{"compound": "PtAs2", "space_group": "Pa-3", "method": "revPBE", "unit-cell edge length a [angstrom]": 6.084, "experimental value": "a = 5.968 Å (pyrite, 298 K, X-ray diffraction)"}
{"compound": "KAg₂SbS₄", "space_group": "I-42m, tetragonal", "method": "PBE", "unit-cell edge length a [angstrom]": 6.789, "cell parameter along the c axis [angstrom]": 9.237, "experimental value": "a = 6.886, c = 8.438 Å (diffraction)"}
{"compound": "HfAu₂", "space_group": "I4/mmm, tetragonal", "method": "revPBE+D3", "unit-cell edge length a [angstrom]": 3.513, "cell parameter along the c axis [angstrom]": 8.704, "experimental value": "a = 3.527, c = 8.663 Å (MoSi2 type)"}
{"compound": "alpha-ThSi2-type LaSi2", "space_group": "I41/amd", "method": "r2SCAN", "unit-cell edge length a [angstrom]": 4.381, "cell parameter along the c axis [angstrom]": 13.667, "experimental value": "a = 4.318, c = 13.84 Å (Cc (ThSi2 type))"}
{"compound": "NaBa₂Cu₃S₅", "space_group": "C2/m, monoclinic", "method": "LDA", "unit-cell edge length a [angstrom]": 16.127, "b-axis length [angstrom]": 5.372, "cell parameter along the c axis [angstrom]": 10.141, "angle between the a and c axes [deg]": 98.46}
{"compound": "InGaO₃ II", "method": "HSE06", "unit-cell edge length a [angstrom]": 3.317, "cell parameter along the c axis [angstrom]": 12.045, "experimental value": "a = 3.31, c = 12.039 Å (diffraction)"}
{"compound": "Cr₂SiO₄", "space_group": "Fddd, orthorhombic", "method": "r2SCAN", "unit-cell edge length a [angstrom]": 5.688, "b-axis length [angstrom]": 9.652, "cell parameter along the c axis [angstrom]": 11.110, "experimental value": "a = 5.7, b = 9.585, c = 11.165 Å (diffraction, on the paper's own axes)"}
{"compound": "Tl2Te", "space_group": "C2/c", "method": "MS2", "unit-cell edge length a [angstrom]": 15.647, "b-axis length [angstrom]": 8.902, "cell parameter along the c axis [angstrom]": 30.977, "angle between the a and c axes [deg]": 100.44}
{"compound": "rocksalt PbTe", "method": "MS2", "unit-cell edge length a [angstrom]": 6.444, "experimental value": "a = 6.46 Å (single crystal, 300 K)"}
{"compound": "tetragonal Mn2Sb", "space_group": "P4/nmm", "method": "HSEsol", "unit-cell edge length a [angstrom]": 4.249, "cell parameter along the c axis [angstrom]": 6.473, "experimental value": "a = 4.09, c = 6.57 Å (C38 type)"}
{"compound": "Hg₃Se₂Br₂", "space_group": "C2/m, monoclinic", "method": "r2SCANh", "unit-cell edge length a [angstrom]": 17.901, "b-axis length [angstrom]": 9.541, "cell parameter along the c axis [angstrom]": 9.888, "angle between the a and c axes [deg]": 90.63, "experimental value": "a = 17.529, b = 9.408, c = 9.775 Å (on the paper's own axes)"}
{"compound": "uraninite (UO₂)", "method": "r2SCAN+rVV10", "unit-cell edge length a [angstrom]": 5.451, "experimental value": "a = 5.48 Å (fluorite, X-ray diffraction)"}
{"compound": "CaZn₂N₂", "space_group": "P-3m1, trigonal", "method": "r2SCAN-L", "unit-cell edge length a [angstrom]": 3.446, "cell parameter along the c axis [angstrom]": 5.984, "experimental value": "a = 3.464, c = 6.01 Å (powder X-ray diffraction)"}
{"compound": "Sr3Cr2O8", "space_group": "R-3m", "method": "BLYP", "unit-cell edge length a [angstrom]": 5.717, "cell parameter along the c axis [angstrom]": 20.377, "experimental value": "a = 5.572, c = 20.172 Å (trigonal R-3m, 300 K, powder XRD)"}
{"compound": "delta-Ni₂Si", "method": "r2SCAN", "unit-cell edge length a [angstrom]": 4.938, "b-axis length [angstrom]": 3.697, "cell parameter along the c axis [angstrom]": 6.997, "experimental value": "a = 7.061, b = 4.992, c = 3.741 Å (orthorhombic Co2Si-type, 300 K, Pbnm setting, powder x-ray diffraction, on the paper's own axes)"}
{"compound": "Ni2SiO4", "space_group": "Fd-3m", "method": "vdW-DF3-opt2", "unit-cell edge length a [angstrom]": 8.066, "experimental value": "a = 8.043 Å (γ (spinel), 296 K, X-ray diffraction)"}
{"compound": "B2 TiNi", "space_group": "Pm-3m", "method": "rVV10", "unit-cell edge length a [angstrom]": 3.019, "experimental value": "a = 3.015 Å (B2, 298 K)"}
{"compound": "KInS₂", "space_group": "C2/c, monoclinic", "method": "vdW-DF2", "unit-cell edge length a [angstrom]": 11.348, "b-axis length [angstrom]": 11.346, "cell parameter along the c axis [angstrom]": 15.294, "angle between the a and c axes [deg]": 100.89}
{"compound": "Pt₂B", "space_group": "P6₃/mmc, hexagonal", "method": "HSE06", "unit-cell edge length a [angstrom]": 2.902, "cell parameter along the c axis [angstrom]": 10.387}
{"compound": "NaBO₂", "space_group": "R-3c, rhombohedral", "method": "HSE06", "unit-cell edge length a [angstrom]": 11.879, "cell parameter along the c axis [angstrom]": 6.505, "experimental value": "a = 11.925, c = 6.439 Å (X-ray diffraction)"}
{"compound": "Eu9MgB20O41S2", "space_group": "P63/m", "method": "r2SCAN+rVV10", "unit-cell edge length a [angstrom]": 8.241, "cell parameter along the c axis [angstrom]": 24.933}
{"compound": "CeB₄", "space_group": "P4/mbm, tetragonal", "method": "r2SCAN+rVV10", "unit-cell edge length a [angstrom]": 7.166, "cell parameter along the c axis [angstrom]": 4.068, "experimental value": "a = 7.202, c = 4.093 Å (tetragonal)"}
{"compound": "CaF2-type CoSi₂", "method": "r2SCAN+rVV10", "unit-cell edge length a [angstrom]": 5.307, "experimental value": "a = 5.364 Å (cubic)"}
{"compound": "Ba₂YGaTe₅", "space_group": "Cmc2₁, orthorhombic", "method": "HSE06+D3", "unit-cell edge length a [angstrom]": 4.406, "b-axis length [angstrom]": 19.721, "cell parameter along the c axis [angstrom]": 13.829, "experimental value": "a = 4.441, b = 20.035, c = 14.053 Å (153 K, diffraction, on the paper's own axes)"}